Relaxed structures from a DFT study of Sc on Si's site in Si3N4 (P31c)

They can include metastable forms and reference structures, such as a clean host or a free molecule. Learned potentials proposed many of the starting structures, and made any amorphous part.

A periodic cell (N48ScSi35, charge -2, atomic moments summing to 0.4 μB), relaxed in r2SCAN with forces of up to 0.29 eV/Å left:
84
Lattice="3.8763 -6.7139 5.6197 -7.7525 0 5.6197 -3.8763 -6.7139 -5.6197" pbc="T T T"
N -3.79 -6.705 -4.035
N -2.584 -8.897 -2.598
N -6.37 -6.672 -2.55
N -2.579 -4.583 -2.615
N -5.056 -9.433 -1.265
Si -3.682 -8.35 -1.315
N -8.8 -6.369 -1.257
N -1.018 -6.337 -1.28
N -1.146 -2.633 -1.291
N -3.907 -6.612 -1.196
Si -5.534 -6.084 -1.156
Si -2.563 -5.56 -1.185
N -5.668 -4.359 -1.201
Sc -1.332 -10.024 -0.109
Si -6.181 -9.623 0.004
Si -7.965 -7.247 -0.006
Si -0.191 -7.18 -0.008
Si -5.242 -3.237 0.014
Si -2.324 -2.891 -0.027
N -2.824 -8.667 0.148
N -6.335 -6.711 0.234
N -2.689 -4.57 0.204
N -5.608 -9.016 1.543
N -8.749 -7.025 1.535
N -1.06 -7.01 1.507
N -5.019 -4.048 1.537
N -1.731 -2.389 1.504
Si -10.277 -7.853 1.649
Si -2.614 -7.813 1.572
Si -3.568 -4.995 1.637
Si 0.309 -11.725 1.662
N -1.142 -10.894 1.732
Si -5.522 -7.28 1.651
N -3.918 -6.67 1.676
Si -1.51 -0.688 1.821
N -0.021 -4.521 2.437
N -3.89 -11.165 2.481
N -7.725 -4.465 2.465
Si 1.556 -3.88 2.732
Si -4.104 -12.846 2.821
Si -2.317 -10.518 2.847
Si -5.237 -10.148 2.802
Si -0.234 -6.21 2.807
Si -7.966 -6.148 2.811
Si -6.166 -3.807 2.794
Si -1.354 -3.467 2.795
Si -9.076 -3.429 2.78
N -6.517 -11.309 3.017
N -2.672 -8.813 3
N 1.343 -6.893 3.041
N -6.326 -6.675 3.048
N -2.634 -4.627 3.026
N -6.534 -2.129 3.022
N 2.187 -4.645 4.08
N -4.981 -9.354 4.329
N -5.54 -4.376 4.309
Si -3.544 -8.401 4.433
N -1.008 -6.397 4.371
Si 2.219 -6.275 4.429
Si -6.483 -12.294 4.453
N -3.874 -6.706 4.471
Si -5.495 -6.104 4.464
Si -2.546 -5.594 4.457
Si -7.425 -1.72 4.456
N -7.567 -8.746 5.165
N -0.015 -8.939 5.285
N -3.863 -2.218 5.283
Si -6.161 -9.553 5.581
Si -5.203 -3.258 5.583
Si -0.173 -7.252 5.655
N -6.641 -11.223 5.797
N -2.633 -8.787 5.843
N -2.686 -4.59 5.844
N -6.484 -2.122 5.828
N 1.486 -6.808 5.903
N -6.312 -6.586 5.893
N -5.506 -9.027 7.109
N -5.034 -4.087 7.083
N -1.029 -7.002 7.167
Si -2.563 -7.81 7.268
Si -5.519 -7.296 7.258
N -3.89 -6.704 7.289
Si -3.589 -5.005 7.265
N -3.869 -6.759 10.058

A periodic cell (N96ScSi71, charge -2, atomic moments summing to 0.5 μB), relaxed in r2SCAN with forces of up to 0.18 eV/Å left:
168
Lattice="0 13.4278 0 11.6288 6.7139 0 -3.8763 6.7139 -11.2395" pbc="T T T"
Si -0.215 19.592 -11.236
Si 7.569 19.613 -11.237
Si 2.528 23.577 -11.223
N -2.724 8.891 -11.03
N 1.259 11.317 -11.005
N 5.286 13.379 -11.017
N -2.434 13.532 -10.958
N 1.213 15.561 -11.016
N -2.613 17.995 -11.025
N 5.024 18.076 -10.995
N 1.43 20.113 -11.012
N 5.073 22.271 -11.016
N 2.727 9.342 -9.69
N -1.652 11.125 -9.706
N 2.855 13.124 -9.698
N -1.142 16.052 -9.711
N 2.171 17.822 -9.692
N -1.02 19.823 -9.703
N 6.73 19.822 -9.702
N 6.06 24.531 -9.704
Si 1.326 12.31 -9.584
Si -1.622 12.863 -9.587
Si 6.12 12.851 -9.597
N 0.014 13.433 -9.574
N 7.764 13.377 -9.587
Si 0.325 15.132 -9.587
Si 8.023 15.092 -9.577
Si -2.553 18.998 -9.608
Si 5.182 18.997 -9.611
Si 2.253 19.558 -9.584
N 3.868 20.156 -9.555
Si 4.191 21.838 -9.585
N 6.667 16.012 -9.351
N 0.023 8.948 -8.75
N 3.879 15.666 -8.694
N 7.748 22.363 -8.746
Si -2.309 16.301 -8.454
Si -0.228 7.265 -8.424
Si 1.58 9.606 -8.423
Si -1.341 9.973 -8.446
Si 3.665 13.977 -8.416
Si 2.533 16.701 -8.413
Si 7.53 20.67 -8.431
Si 6.402 23.405 -8.433
Si 5.449 16.333 -8.317
N -2.553 8.762 -8.233
N 1.215 11.293 -8.2
N -2.455 13.433 -8.192
N 5.293 13.418 -8.188
N 1.248 15.542 -8.198
N -2.665 17.987 -8.22
N 5.061 18.027 -8.175
N 1.418 20.158 -8.199
N 5.122 22.255 -8.199
N -1.016 7.009 -6.881
N 2.181 9.025 -6.89
N -1.162 10.792 -6.903
N 6.593 10.801 -6.9
N 2.842 13.716 -6.887
N -1.685 15.732 -6.933
N 2.711 17.528 -6.879
N 6.725 20.441 -6.89
Si 2.241 7.29 -6.776
Si 0.306 11.719 -6.782
Si 8.061 11.73 -6.807
N -0.003 13.421 -6.775
N 7.743 13.43 -6.792
Si -1.636 13.999 -6.775
Si 6.106 14.005 -6.766
Si 1.317 14.544 -6.777
Si 9.078 14.537 -6.795
N 5.952 15.723 -6.753
Si 4.182 18.449 -6.765
N 3.869 20.149 -6.754
Si 5.195 21.257 -6.78
N 0.019 17.911 -5.966
N 3.871 11.178 -5.929
N 7.739 17.881 -5.912
Si -1.34 16.887 -5.693
Si -0.212 6.158 -5.61
Si 2.52 10.15 -5.617
Si 5.448 10.534 -5.619
Si 3.649 12.864 -5.609
Si 6.376 16.861 -5.562
Si 1.573 17.24 -5.61
Si 9.321 17.229 -5.627
Si 7.523 19.575 -5.614
N 1.425 6.694 -5.382
N 5.086 8.846 -5.398
N 1.243 11.31 -5.397
N 9.01 11.329 -5.436
N 5.294 13.369 -5.386
N 8.953 15.545 -5.406
N 1.215 15.553 -5.393
N 5.104 18.03 -5.372
N 9.169 20.097 -5.395
N -1.173 16.053 -4.208
N -1.021 6.389 -4.076
N 2.718 9.318 -4.098
N 6.054 11.101 -4.084
N 2.84 13.113 -4.076
N 2.176 17.821 -4.074
N 9.971 17.786 -4.109
N 6.71 19.82 -4.091
Si 2.244 6.127 -3.957
N 3.872 6.706 -3.955
Si 4.19 8.404 -3.975
Si 1.301 12.304 -3.968
Si 9.064 12.295 -3.987
Si 6.119 12.832 -3.965
N -0.025 13.419 -3.97
N 7.747 13.421 -3.987
Si 0.277 15.13 -3.975
Si 8.066 15.119 -3.972
N 6.608 16.055 -4.036
Si 5.191 19.017 -3.961
Si 9.975 19.52 -3.957
N 7.695 8.901 -3.23
N 0.01 8.93 -3.131
N 3.887 15.66 -3.136
Si 9.265 9.575 -2.969
Si -0.217 7.247 -2.791
Si 7.551 7.214 -2.808
Si 1.579 9.583 -2.82
Si 6.396 9.958 -2.822
Si 3.649 13.979 -2.802
Si 5.45 16.315 -2.783
Si 2.529 16.683 -2.805
Si 10.288 16.677 -2.814
N 1.434 6.737 -2.571
N 5.098 8.822 -2.582
N 1.216 11.263 -2.603
N 8.913 11.261 -2.636
N 5.292 13.44 -2.583
N 1.249 15.524 -2.604
N 9.005 15.528 -2.594
N 5.11 18.006 -2.575
N 9.12 19.976 -2.56
N 9.94 8.85 -1.666
N 2.787 4.044 -1.275
N 6.721 7.018 -1.274
N 2.215 9.03 -1.293
N 6.589 10.782 -1.294
N 2.852 13.753 -1.261
N 10.607 13.764 -1.263
N 10.485 17.483 -1.274
Si 4.21 5.003 -1.158
Si 10.034 7.278 -1.163
Si 5.195 7.832 -1.162
Si 0.331 11.691 -1.17
Si 8.075 11.705 -1.156
N 0.033 13.365 -1.188
N 7.746 13.43 -1.196
Si 6.126 13.998 -1.162
Si 1.288 14.545 -1.156
Si 9.066 14.54 -1.162
N 6.045 15.734 -1.25
N 3.883 6.703 -1.149
Si 2.257 7.3 -1.143
N 0.193 4.635 -0.461
N 3.891 11.192 -0.32
N 7.75 17.889 -0.313
Sc 10.415 9.921 -0.06
Si 1.599 3.858 -0.013
Si 7.533 6.153 0
Si 2.55 10.146 -0.009
Si 5.463 10.534 -0.001
Si 9.326 17.244 0

A periodic cell (N48ScSi35, charge -5), relaxed in r2SCAN with forces of up to 0.17 eV/Å left:
84
Lattice="3.8763 -6.7139 5.6197 -7.7525 0 5.6197 -3.8763 -6.7139 -5.6197" pbc="T T T"
N -3.781 -6.763 -3.911
Si -5.109 -7.649 -3.131
N -2.549 -8.966 -2.644
N -2.598 -4.541 -2.618
N -6.353 -6.609 -2.484
N -8.814 -6.361 -1.288
N -1.023 -6.317 -1.288
N -1.126 -2.614 -1.254
Si -2.565 -5.493 -1.163
N -5.704 -4.274 -1.208
Si -4.171 -8.329 -1.124
N -3.932 -6.43 -1.088
Si -5.561 -6 -1.045
Sc -1.505 -10.012 -0.208
Si -5.952 -9.451 -0.093
Si -7.971 -7.197 -0.011
Si -0.218 -7.223 -0.042
Si -5.24 -3.19 0.009
N -2.902 -8.636 0.131
Si -2.285 -2.777 0.07
N -2.633 -4.485 0.228
N -6.468 -6.455 0.35
Si -2.659 -7.811 1.544
N -1.077 -7.069 1.478
N -8.753 -7.004 1.535
N -5.023 -4.023 1.518
N -5.678 -9.029 1.639
Si -5.544 -7.301 1.569
Si -3.579 -4.997 1.593
N -1.668 -2.394 1.638
Si 0.257 -11.76 1.679
N -1.165 -10.861 1.685
Si -10.23 -7.899 1.69
N -3.951 -6.659 1.667
N 0.04 -4.654 2.232
N -3.905 -11.152 2.491
N -7.735 -4.441 2.491
Si 1.559 -3.894 2.645
Si -4.076 -12.84 2.801
Si -2.327 -10.496 2.824
Si -5.267 -10.15 2.835
Si -0.222 -6.282 2.76
Si -7.956 -6.137 2.801
Si -6.166 -3.796 2.779
Si -1.262 -3.668 2.784
Si -9.089 -3.407 2.807
N -6.532 -11.324 3.017
N -2.706 -8.796 2.993
N 1.352 -6.951 2.98
N -6.327 -6.67 3.032
N -2.641 -4.697 2.961
N -6.536 -2.115 3.003
N 2.239 -4.665 3.967
N -1.052 -6.454 4.301
N -5.51 -4.359 4.278
Si -6.5 -12.308 4.439
N -4.992 -9.378 4.377
Si -3.566 -8.387 4.431
Si 2.192 -6.278 4.381
Si -5.493 -6.1 4.43
N -0.922 -3.37 4.393
N -3.879 -6.694 4.467
Si -2.533 -5.552 4.455
Si -7.397 -1.705 4.467
N -7.625 -8.812 5.175
N -3.77 -2.152 5.224
N -0.002 -8.911 5.337
Si -5.089 -3.222 5.535
Si -6.206 -9.596 5.599
Si -0.151 -7.195 5.614
N -6.643 -11.28 5.819
N -2.635 -8.752 5.839
N 1.422 -6.724 5.773
N -6.321 -6.634 5.837
N -2.699 -4.546 5.822
N -6.398 -2.089 5.785
N -5.011 -4.091 7.008
N -5.505 -9.042 7.099
Si -5.512 -7.305 7.208
N -1.023 -6.98 7.151
Si -3.57 -4.979 7.216
Si -2.555 -7.779 7.259
N -3.892 -6.694 7.274
N -3.876 -6.764 10.058

A periodic cell (N96ScSi71, charge -5), relaxed in r2SCAN with forces of up to 0.20 eV/Å left:
168
Lattice="0 13.4278 0 11.6288 6.7139 0 -3.8763 6.7139 -11.2395" pbc="T T T"
Si -2.332 10.528 -11.235
Si 7.515 19.578 -11.227
Si 5.457 23.993 -11.208
N 5.276 13.334 -11.108
N -2.591 17.917 -11.057
N -2.71 8.822 -11.006
N 1.24 11.288 -11.014
N -2.456 13.463 -11.029
N 1.206 15.54 -11.048
Sc 6.343 16.694 -10.956
N 4.951 18.164 -11.017
N 1.444 20.082 -11.04
N 5.083 22.282 -11.034
N 2.716 9.318 -9.724
N -1.678 11.107 -9.709
N 2.839 13.112 -9.721
N -1.147 16.012 -9.726
N 2.146 17.802 -9.693
N -0.969 19.744 -9.718
N 6.706 19.809 -9.681
N 6.082 24.614 -9.728
Si 1.313 12.301 -9.615
Si -1.65 12.853 -9.635
Si 6.176 13.184 -9.609
N 7.921 13.241 -9.617
N -0.01 13.404 -9.612
Si 8.116 14.929 -9.564
Si 0.323 15.095 -9.621
Si -2.467 18.864 -9.615
Si 2.293 19.544 -9.59
N 3.886 20.136 -9.566
Si 4.203 21.799 -9.604
N 6.457 15.128 -9.513
Si 5.201 18.805 -9.444
N -0.012 8.927 -8.784
N 3.901 15.651 -8.776
N 7.742 22.375 -8.757
Si 1.556 9.604 -8.475
Si -1.355 9.969 -8.455
Si 5.494 16.501 -8.482
Si 6.392 23.467 -8.492
Si -0.219 7.23 -8.448
Si 3.663 13.984 -8.433
Si -2.303 16.253 -8.441
Si 2.566 16.66 -8.423
Si 7.499 20.683 -8.448
N 1.247 15.481 -8.251
N -2.616 8.813 -8.222
N 1.183 11.285 -8.238
N -2.464 13.45 -8.233
N -2.606 17.934 -8.19
N 1.42 20.174 -8.233
N 5.131 22.297 -8.237
N 5.22 13.308 -8.139
N 4.763 18.094 -7.929
N -1.065 6.99 -6.933
N 2.133 9.097 -6.931
N -1.164 10.77 -6.911
N 6.599 10.807 -6.921
N 2.82 13.723 -6.899
N -1.692 15.702 -6.902
N 6.03 15.769 -6.886
N 2.597 17.317 -6.858
N 6.719 20.467 -6.895
Si 2.201 7.372 -6.805
Si 0.301 11.701 -6.806
Si 8.059 11.724 -6.824
N -0.021 13.389 -6.805
N 7.721 13.425 -6.824
Si -1.643 13.973 -6.805
Si 6.079 14.047 -6.826
Si 1.289 14.529 -6.81
Si 9.046 14.531 -6.807
N 3.814 20.309 -6.77
Si 5.175 21.294 -6.816
Si 3.811 18.523 -6.402
N 3.878 11.2 -5.94
N -0.043 17.91 -5.945
N 7.739 17.882 -5.941
Si -0.236 6.18 -5.624
Si 2.526 10.168 -5.642
Si 5.459 10.547 -5.643
Si 3.648 12.886 -5.632
Si -1.375 16.867 -5.644
Si 6.343 16.876 -5.63
Si 1.492 17.174 -5.592
Si 9.303 17.215 -5.644
Si 7.503 19.569 -5.643
N 1.315 6.852 -5.429
N 5.118 8.875 -5.408
N 1.24 11.315 -5.418
N 8.964 11.304 -5.423
N 5.28 13.431 -5.402
N 1.102 15.49 -5.407
N 8.949 15.535 -5.417
N 9.164 20.072 -5.432
N 5.126 18.021 -5.304
Si 2.474 5.915 -4.434
N -1.199 2.608 -4.124
N -1.062 6.393 -4.1
N 2.731 9.334 -4.128
N 6.055 11.123 -4.102
N 2.828 13.106 -4.088
N 6.583 16.037 -4.083
N 9.955 17.765 -4.125
N 6.752 19.82 -4.093
Si 4.205 8.408 -3.997
Si 1.297 12.281 -3.978
Si 9.049 12.287 -3.99
Si 6.103 12.857 -3.994
N -0.043 13.378 -3.971
N 7.734 13.418 -4.009
Si 0.247 15.089 -3.965
Si 8.05 15.118 -3.986
N 1.951 17.697 -3.995
Si 9.967 19.49 -4.011
N 3.959 6.736 -3.903
Si 5.233 19.021 -3.933
N 7.725 8.928 -3.168
N 0.002 8.905 -3.144
N 3.844 15.656 -3.119
Si -0.146 7.184 -2.836
Si 7.536 7.241 -2.824
Si 1.577 9.538 -2.848
Si 9.303 9.576 -2.823
Si 6.397 9.983 -2.827
Si 3.627 13.972 -2.808
Si 5.424 16.312 -2.821
Si 2.45 16.651 -2.776
Si 10.287 16.651 -2.826
N 1.478 6.681 -2.691
N 5.11 8.844 -2.596
N 1.206 11.24 -2.613
N 8.916 11.27 -2.62
N 5.273 13.444 -2.603
N 1.222 15.435 -2.583
N 8.987 15.534 -2.611
N 5.104 17.993 -2.555
N 9.119 20.01 -2.635
N 9.925 8.858 -1.451
N 6.71 6.999 -1.3
Si 2.227 7.214 -1.262
Si 9.973 7.205 -1.254
N 2.228 8.974 -1.334
N 6.573 10.813 -1.308
N 7.731 13.469 -1.25
N 2.84 13.701 -1.262
N 10.61 13.73 -1.296
N 6.019 15.732 -1.281
N 10.468 17.475 -1.295
N 2.74 4.01 -1.246
Si 4.177 4.975 -1.16
N 3.878 6.673 -1.152
Si 5.175 7.812 -1.197
Si 0.318 11.652 -1.168
Si 8.046 11.757 -1.177
N -0.009 13.34 -1.165
Si 6.115 14.005 -1.184
Si 9.081 14.545 -1.177
Si 1.278 14.491 -1.143
N 3.893 11.146 -0.352
N 0.082 4.537 -0.34
N 7.734 17.875 -0.335
Si 2.565 10.073 -0.051
Si 7.522 6.132 -0.016
Si 5.47 10.518 -0.003
Si 3.689 12.827 -0.018
Si 6.397 16.846 -0.009

A periodic cell (N96ScSi71, charge -5), relaxed in r2SCAN with forces of up to 0.12 eV/Å left:
168
Lattice="0 13.4278 0 11.6288 6.7139 0 -3.8763 6.7139 -11.2395" pbc="T T T"
Si -0.229 19.645 -11.236
Si 2.513 23.63 -11.229
Si 5.477 23.988 -11.218
N -2.742 8.877 -11.055
N 5.315 13.373 -11.062
N 4.845 18.256 -11.077
N 1.245 11.359 -11.013
N -2.448 13.535 -10.977
N 1.116 15.59 -11.02
N -2.577 18.005 -11.028
N 5.144 22.326 -10.974
N 1.271 20.392 -10.866
N 2.728 9.397 -9.697
N -1.696 11.124 -9.724
N 2.851 13.135 -9.712
N -1.161 16.084 -9.703
Si 5.108 19.054 -9.651
Si 2.222 19.541 -9.662
N -1.061 19.836 -9.698
N 6.694 19.853 -9.715
N 6.089 24.565 -9.687
Si 1.311 12.335 -9.589
Si -1.642 12.866 -9.605
Si 6.127 12.881 -9.608
N -0.014 13.439 -9.561
N 7.758 13.431 -9.622
Si 0.304 15.155 -9.601
Si 8.002 15.157 -9.605
N 6.553 15.998 -9.627
N 2.086 17.808 -9.59
Si -2.572 19.016 -9.61
Si 4.183 21.874 -9.595
N 3.82 20.214 -9.508
N -0.002 8.956 -8.744
N 3.851 15.669 -8.691
N 7.731 22.378 -8.739
Si -1.363 9.979 -8.457
Si -2.329 16.328 -8.464
Si -0.212 7.256 -8.444
Si 1.567 9.606 -8.435
Si 3.657 13.977 -8.412
Si 5.445 16.323 -8.412
Si 2.49 16.692 -8.389
Si 7.506 20.684 -8.443
Si 6.396 23.434 -8.399
N -2.626 8.817 -8.232
N 1.193 11.295 -8.214
N -2.48 13.431 -8.212
N 5.297 13.459 -8.237
N 1.223 15.512 -8.188
N -2.707 18.005 -8.224
N 5.072 18.026 -8.224
N 1.411 20.142 -8.201
N 5.115 22.278 -8.199
N -1.7 15.727 -6.956
N -1.028 7.015 -6.906
N 2.181 9.019 -6.905
N -1.172 10.786 -6.916
N 6.595 10.803 -6.855
N 2.814 13.667 -6.912
N 6.04 15.736 -6.869
N 2.728 17.503 -6.855
N 6.714 20.438 -6.902
Si 2.243 7.272 -6.807
Si 0.3 11.708 -6.784
Si 8.055 11.743 -6.769
N -0.024 13.407 -6.77
N 7.739 13.431 -6.805
Si -1.649 13.999 -6.8
Si 1.319 14.509 -6.791
Si 9.054 14.53 -6.808
Si 4.193 18.431 -6.803
N 3.879 20.137 -6.766
Si 5.183 21.273 -6.787
Si 6.075 13.984 -6.735
N 0.025 17.89 -5.974
N 3.867 11.175 -5.9
N 7.747 17.862 -5.94
Si -1.337 16.86 -5.697
Si -0.214 6.151 -5.636
Si 2.532 10.14 -5.623
Si 3.721 12.89 -5.605
Si 6.388 16.822 -5.603
Si 1.579 17.22 -5.61
Si 9.315 17.195 -5.639
Si 7.513 19.548 -5.641
Si 5.454 10.587 -5.539
N 1.425 6.686 -5.408
N 5.068 8.852 -5.414
N 1.232 11.282 -5.405
N 9.053 11.327 -5.447
N 5.28 13.392 -5.426
N 1.248 15.526 -5.407
N 8.944 15.519 -5.405
N 5.11 17.992 -5.411
N 9.162 20.071 -5.43
N -1.153 15.942 -4.265
N 10.003 17.761 -4.15
N -0.964 6.396 -4.093
N 2.713 9.293 -4.106
N 2.84 13.106 -4.088
N 6.603 16.026 -4.063
N 2.144 17.815 -4.068
N 6.696 19.75 -4.12
Si 2.222 6.121 -3.974
N 3.848 6.666 -4.008
Si 4.183 8.363 -4.01
N 6.072 10.982 -3.973
Si 1.329 12.285 -3.984
N -0.011 13.384 -3.98
Si 8.057 15.044 -3.957
Si 0.303 15.092 -4.011
Si 5.163 18.982 -3.999
Si 9.995 19.483 -4.023
Si 9.167 12.213 -3.914
N 7.852 13.346 -3.896
N 7.792 8.751 -3.38
N 3.856 15.66 -3.161
N 0.024 8.945 -3.134
Si 6.52 12.449 -3.123
Si 9.32 9.492 -2.982
Si 7.541 7.137 -2.847
Si -0.212 7.263 -2.801
Si 1.597 9.581 -2.817
Si 6.49 9.736 -2.808
Si 3.678 13.962 -2.829
Si 5.427 16.3 -2.815
Si 2.511 16.675 -2.808
Si 10.296 16.683 -2.824
N 5.12 8.678 -2.651
N 1.442 6.754 -2.576
N 9.155 11.13 -2.645
N 1.235 11.261 -2.607
N 1.222 15.527 -2.62
N 9.004 15.581 -2.604
N 5.061 17.996 -2.609
N 9.107 19.854 -2.618
N 5.289 13.519 -2.49
N 9.989 8.725 -1.644
N 2.745 4.052 -1.275
N 6.725 6.97 -1.296
Si 9.993 7.124 -1.289
N 2.238 9.051 -1.29
N 2.818 13.756 -1.292
N 10.603 13.816 -1.276
N 10.503 17.495 -1.277
Si 4.187 5.011 -1.176
N 3.882 6.704 -1.151
N 6.82 10.03 -1.187
Si 0.365 11.676 -1.168
N 0.021 13.346 -1.183
Si 1.274 14.545 -1.185
N 5.967 15.839 -1.244
Si 2.273 7.318 -1.149
Si 5.216 7.863 -1.138
Si 7.428 11.81 -1.07
N 7.682 13.688 -1.059
Si 9.054 14.61 -1.149
Si 6.056 14.112 -1.031
N 0.123 4.651 -0.436
Sc 10.099 10.194 -0.282
N 3.954 11.255 -0.343
N 7.768 17.907 -0.296
Si 5.647 10.665 -0.066
Si 1.536 3.854 -0.03
Si 7.538 6.167 -0.007
Si 2.647 10.182 -0.016
Si 11.41 12.945 -0.009

A periodic cell (N48ScSi35, charge -4, atomic moments summing to 0.5 μB), relaxed in r2SCAN with forces of up to 0.28 eV/Å left:
84
Lattice="3.8763 -6.7139 5.6197 -7.7525 0 5.6197 -3.8763 -6.7139 -5.6197" pbc="T T T"
N -3.723 -6.763 -4.03
Si -5.14 -7.576 -3.34
N -2.555 -8.909 -2.66
N -2.531 -4.572 -2.617
N -6.354 -6.642 -2.513
Si -3.835 -8.252 -1.506
N -8.777 -6.378 -1.289
N -1.013 -6.33 -1.291
N -1.132 -2.615 -1.273
N -3.935 -6.425 -1.176
Si -2.542 -5.5 -1.16
Si -5.549 -5.957 -1.135
Sc -1.549 -9.981 0.028
Si -6.15 -9.669 0.005
N -2.936 -8.486 -0.033
Si -7.93 -7.25 -0.04
Si -0.233 -7.23 -0.017
Si -5.266 -3.206 0.009
Si -2.311 -2.799 0.029
N -6.323 -6.687 0.23
N -2.63 -4.51 0.233
N -5.624 -9.019 1.547
Si -2.624 -7.916 1.507
N -8.696 -7.031 1.51
N -1.084 -7.016 1.49
N -5.015 -4.05 1.519
Si -10.2 -7.881 1.614
Si -5.506 -7.277 1.635
Si -3.563 -5.021 1.609
N -1.719 -2.393 1.588
Si 0.353 -11.787 1.672
N -3.915 -6.682 1.681
N -1.087 -11.008 1.788
N -0.008 -4.559 2.412
N -3.889 -11.145 2.453
N -7.709 -4.453 2.464
Si -2.302 -10.422 2.748
Si 1.561 -3.881 2.745
Si -4.064 -12.831 2.784
Si -5.235 -10.145 2.81
Si -0.245 -6.24 2.785
Si -7.96 -6.139 2.802
Si -6.152 -3.801 2.781
Si -1.358 -3.564 2.816
Si -9.059 -3.411 2.79
N -6.515 -11.311 3.019
N 1.345 -6.888 3.005
N -6.328 -6.68 3.035
N -2.665 -4.668 3.022
N -6.524 -2.123 3.017
N -2.732 -8.76 3.05
N 2.211 -4.617 4.091
N -5.027 -9.358 4.348
N -1.042 -6.417 4.343
N -5.536 -4.382 4.297
N -1.89 -10.979 4.409
Si 2.207 -6.252 4.422
N -1.137 -2.906 4.395
Si -6.465 -12.303 4.452
Si -3.593 -8.399 4.475
N -3.912 -6.707 4.504
Si -5.518 -6.112 4.457
Si -2.57 -5.621 4.454
Si -7.413 -1.7 4.451
N -7.642 -8.82 5.216
N -0.028 -8.929 5.304
N -3.824 -2.232 5.265
Si -6.214 -9.594 5.6
Si -0.155 -7.224 5.632
Si -5.172 -3.269 5.567
N -6.56 -11.282 5.828
N 1.452 -6.798 5.813
N -6.434 -2.119 5.782
N -2.658 -8.771 5.873
N -6.339 -6.63 5.863
N -2.709 -4.618 5.851
N -5.508 -9.034 7.105
N -5.038 -4.103 7.068
Si -5.531 -7.304 7.238
N -1.027 -6.985 7.154
Si -2.556 -7.788 7.275
N -3.903 -6.707 7.296
Si -3.599 -5.014 7.276
N -3.86 -6.749 10.043
